Computed values

compound; symmetry; case; functional; remark; result; lab value
stannite CdCu2SiTe4; I-42m, tetragonal; under biaxial strain of +2.4% in the (110) plane, other dimensions fixed; DFT-HSE06; -; average electron effective mass 0.11 m0; -
O6SnSr2Zr; Fm-3m, cubic; -; DFT-PBEsol; -; formation enthalpy -2.83 eV per atom; -
CuAu-ordered copper indium disulfide; P-4m2, tetragonal; (001) biaxial strain, ε = -1.6%; r2SCAN+D3(BJ); -; "energy relative to the unstrained structure 2.982 meV/atom; ⟨σ∥⟩ (tension positive) -1.319 GPa"; -
ordered Mg2PdGa0.5Al0.5; P-6m2, hexagonal; -; DFT-PBEsol; -; DOS near EF (about ±0.2 eV) 0.323 states/eV per atom; -
Hf2Ni4P4Zr; I-42m, tetragonal; -; MACE-MPA-0 (machine-learned potential); -; "single-crystal elastic constant C11 229.8 GPa; single-crystal elastic constant C12 114.0 GPa; single-crystal elastic constant C13 106.3 GPa; single-crystal elastic constant C33 270.3 GPa; single-crystal elastic constant C44 -60.65 GPa"; -
MgGa2Se4 (magnesium gallium selenide); P-42m, tetragonal; in the MgIn2Se4 lattice; DFT (LDA); doubtful; harmonic average of the effective mass of holes over crystal directions 0.404 m0; -
Co3NbNi2; P4/mmm, tetragonal; -; DFT-PBEsol; -; "DOS near EF (about ±0.2 eV) 1.509 states/eV per atom; spin polarization near EF -64.16 %; highest spin magnetic moment among all atomic sites 1.687 Bohr magnetons; magnetocrystalline anisotropy energy (MAE, easy axis positive) 0.027 meV/atom; magnetocrystalline anisotropy energy density (positive for an easy axis) 0.373 MJ/m³; orbital magnetic moment μL of the most magnetic species 0.082 Bohr magnetons"; -
PdS4Sn; P2/m, monoclinic; -; PET-OMAD-S (machine-learned potential); doubtful: it includes the strain energy of another functional's geometry; formation enthalpy -0.34 eV per atom; -
fct CoPt; -; -; SevenNet-0 (machine-learned potential); not the ground state; atomic volume 13.6 Å³/atom; volume = 13.34 Å³/atom (diffraction)
Hg5S4SeTeZn; Pm, monoclinic; at a pressure of 1 GPa; DFT-r2SCAN; -; atomic volume 26.5 Å³/atom; -
ordered InP0.25As0.25Sb0.5; Ama2, orthorhombic; -; DFT-r2SCAN; -; formation enthalpy -0.27 eV per atom; -
HfTa2WC3; R3m; -; DFT-r2SCAN; -; formation enthalpy -0.62 eV per atom; -
CuF3 (copper trifluoride); C2/m, monoclinic; under +1.5% shear between [010] and [001]; HSE06+D3(BJ); -; highest spin magnetic moment among all atomic sites 1.185 Bohr magnetons; -
W2Zr3; I4/mmm, tetragonal; in the Ta3W2 lattice; PET-MAD-S 1.6 (machine-learned potential); -; "polycrystalline shear modulus in the Voigt-Reuss-Hill approximation 17.75 GPa; Young's modulus (Voigt–Reuss–Hill average) 51.70 GPa; single-crystal elastic constant C11 204.8 GPa; single-crystal elastic constant C12 196.1 GPa; single-crystal elastic constant C13 193.7 GPa; single-crystal elastic constant C33 200.9 GPa"; -
BBi2Ni6; Fm-3m, cubic; -; PET-OMat-S (machine-learned potential); without LO-TO splitting; ω_max(Γ) 572 cm^-1; -
Ca2InO6W; Fm-3m, cubic; at a pressure of 6 GPa; TM; doubtful: the average over energy may be far from the value at the Fermi level itself, and can even change the other way; DOS near EF (about ±0.2 eV) 0.705 states/eV per atom; -